[LDA] indium aluminum antimonide (InAl₂Sb₃) (space group P3m1, trigonal), pressurized to 4.5 GPa (remark: without LO-TO splitting): highest optical phonon frequency at Γ = 352 cm-1
[PBE+D3(BJ)] ordered GaSe₀.₂₅S₀.₇₅ (space group P3m1, trigonal), -1.6% (0001) biaxial strain (remark: without LO-TO splitting): highest optical phonon frequency at Γ = 360 cm-1
[PBE+D3(BJ)] ordered NbW₀.₅Mo₀.₅S₄ (space group P3m1, trigonal): volume per atom = 18.0 Å^3/atom
[PBE+D3(BJ)] TiZrSe3Te (space group P21/m), on the lattice of HfZrSe3Te: density of states N(E) averaged over approximately EF ± 0.4 eV = 0.315 states/eV per atom
[MACE-MPA-0 (machine-learned potential)] CaHgGeSe₃ (space group P6̄, hexagonal): formation enthalpy = -0.59 eV atom⁻¹
[HSE06@PBE] alpha-Si3N4 (space group P31c), +2.4% biaxial strain in the (11-20) plane: calculated electronic band gap = 5.98 eV; vs experimental value: unstrained Si3N4 (P31c): optical gap 5.6 eV (powder, diffuse reflectance edge)
[rev-vdW-DF2] molybdenum rhenium tin sulfide (MoReSn₂S₈) (space group Pmm2, orthorhombic), -0.5% uniaxial deformation along [001]: lattice constant a = 3.324 Å, lattice constant b = 11.96 Å, unit-cell parameter c = 6.236 Å, ρ = 5.199 g/cm³, average nearest-neighbor distance ⟨dNN⟩ = 2.444 Å, smallest first-neighbour distance of rhenium = 2.388 Å
[LDA] rubidium yttrium copper nitride (RbYCuN₂) (space group P4̄m2, tetragonal): ρ = 4.469 g/cm³, average nearest-neighbor distance ⟨dNN⟩ = 2.343 Å, lattice constant a = 3.997 Å, unit-cell parameter c = 6.186 Å, average nearest-neighbor distance at the 4-coordinate Y site = 2.182 Å
[r2SCAN+D3(BJ)] Ba2PbSnO6 (space group P4/mmm), +1% uniaxial strain along [110], other dimensions held (remark: doubtful: the average over energy may be far from the value at the Fermi level itself, and can even change the other way): density of states N(E) averaged over approximately EF ± 0.2 eV = 0.192 states/eV per atom
[PBE+rVV10L] Zr₃Se₄Te₂ (space group C2/m, monoclinic), pressurized to 1.5 GPa (remark: doubtful): density of states N(E) averaged over approximately EF ± 0.2 eV = 0.159 states/eV per atom
[PBEsol] wurtzite AlP: mh* (harmonic average over directions) = 0.448 m₀, Hill-averaged shear modulus GH = 44.07 GPa, E_VRH = 113.1 GPa, single-crystal elastic constant C11 = 152.1 GPa, single-crystal elastic constant C12 = 61.29 GPa
[PBEsol] hafnium oxide (HfO₂) (space group Pca2₁, orthorhombic), +1.2% (001) biaxial strain: volume per atom = 11.1 Å^3/atom; vs experimental value: unstrained HfO2 (P21/c): volume 11.53 Å³/atom (diffraction)
[PBEsol] ordered ScTa₀.₅Nb₀.₅Se₃ (space group R3, rhombohedral), +3% biaxial strain in (0001), no Poisson relaxation: calculated electronic band gap = 0.00 eV
[HSE06@PBE] Pb6HgZnSe8 (space group P2/m), +2.4% biaxial strain in the (001) plane: calculated electronic band gap = 1.27 eV
[PBE] ordered MnSe₀.₅Te₀.₅ (space group P6̄m2, hexagonal), +0.8% (0001) biaxial strain: net magnetization = 0.00 μ_B/atom
[PBEsol] YGaO3 (space group C2/m): formation enthalpy = -2.70 eV atom⁻¹